Calculated properties

Crystal & Symmetry & Case & Theory & Result & measured \\
\hline
Mn4NBr5 & I-4 & - & r2SCAN+U+rVV10 & net magnetic moment 0.0 μB/atom & - \\
Ti2ThN4 & Pna21 & - & r2SCAN & net magnetic moment 0.0 μB/atom & - \\
CrVO4-type titanium(III) phosphate & - & - & r2SCAN & density 3.55 g/cm³; energy above competing phases 19 meV/atom; cohesive energy 6.02 eV/atom & - \\
rock-salt NbC & Fm-3m & no spin & r2SCAN & volume 11 Å³/atom & NbC (Fm-3m): volume 11.16 Å³/atom (diffraction) \\
zirconium phosphite & P-3m1 & - & r2SCAN+D4 & volume 13 Å³/atom & volume 12.89 Å³/atom (diffraction) \\
silver bismuth telluride & P212121 & - & r2SCAN+rVV10 & volume 31 Å³/atom & AgBiTe2 (P-3m1): volume 29.89 Å³/atom (diffraction) \\
InVRh2 & Fm-3m & - & PBE & formation energy -0.3 eV/atom & - \\
RhSb2 & P21/c & no spin & r2SCAN+rVV10 & volume 22 Å³/atom & RhSb2 (P21/c): volume 21.58 Å³/atom (diffraction) \\